{"compound": "PdNi3Si8", "space_group": "Cmmm, no. 65", "method": "PET-OMat-S (machine-learned potential)", "volume [Å³ per atom]": 14.1}
{"compound": "wurtzite AlN", "space_group": "P63mc", "system": "at 3 GPa", "experimental value": "AlN (adamantine, P63mc) at ambient pressure: band gap = 6.2 eV (300 K)", "method": "HSE", "calculated smallest direct gap [eV]": 5.533}
{"compound": "NaLaHfSnO6", "space_group": "F-43m", "method": "LAK", "remark": "doubtful: it includes the strain energy of another functional's geometry", "formation energy [eV per atom]": -2.97}
{"compound": "Bi2Te", "space_group": "P4/nmm, no. 129", "system": "on the lattice of Sb2Te", "method": "PBE+D3(BJ)", "mean distance to the nearest neighbour [Å]": 3.198, "mean distance from the Bi site to its 4 nearest neighbours [Å]": 3.218}
{"compound": "SrAl2ZrO6", "space_group": "P4/mmm, no. 123", "method": "SCAN", "electron effective mass [electron masses]": 0.64}
{"compound": "indium sesquioxide", "space_group": "C2/m, no. 12", "system": "+1% biaxial strain in the (100) plane", "method": "r²SCAN", "remark": "doubtful", "hole mass (harmonic mean over directions) [m_e]": 2.337}
{"compound": "CsInOS", "space_group": "Pmm2, no. 25", "method": "TPSS", "hole mass (harmonic mean over directions) [m_e]": 1.204}
{"compound": "MgSiO3", "space_group": "Pbcn", "system": "-1.5% biaxial strain in the (010) plane", "method": "DFT-LDA", "longest distance from Mg to its first shell of neighbours [Å]": 2.256, "strain normal to the (010) plane [%]": 1.520}
{"compound": "B1 muriate of potash", "experimental value": "band gap = 8.5 eV (rock-salt, approximate)", "method": "GW (G0W0@LDA)", "calculated smallest direct gap [eV]": 7.981}
{"compound": "Hf3Cr2Ga3", "space_group": "P63/mcm", "method": "GGA-PBE", "formation energy [eV per atom]": -0.28}
{"compound": "TaNb4C5", "space_group": "P-6m2", "method": "optB88-vdW", "density of states within about 0.2 eV of the Fermi level [states/eV per atom]": 0.796}
{"compound": "CoAl2", "space_group": "I4/mmm", "method": "DFT-LDA", "density of states within about 0.2 eV of the Fermi level [states/eV per atom]": 0.443, "mean Fermi velocity [10⁵ m/s]": 3.502}
{"compound": "α-quartz silicon(IV) oxide", "space_group": "P3221, no. 154", "system": "-3.6% uniaxial strain along [0001]", "experimental value": "unstrained SiO2 (P3121): volume = 12.58 Å³/atom (diffraction)", "method": "BKS (force field)", "volume [Å³ per atom]": 12.5}
{"compound": "dolomite CaMgC2O6", "experimental value": "volume = 10.69 Å³/atom (diffraction)", "method": "MACE-MPA-0 (machine-learned potential)", "volume [Å³ per atom]": 11.0}
{"compound": "SrZrRu6Si4", "space_group": "P6/mmm, no. 191", "system": "at 2 GPa", "method": "MACE-MPA-0 (machine-learned potential)", "volume [Å³ per atom]": 16.2}
{"compound": "GeSi2O6", "space_group": "C2/c", "method": "GGA-PBE", "volume [Å³ per atom]": 11.3}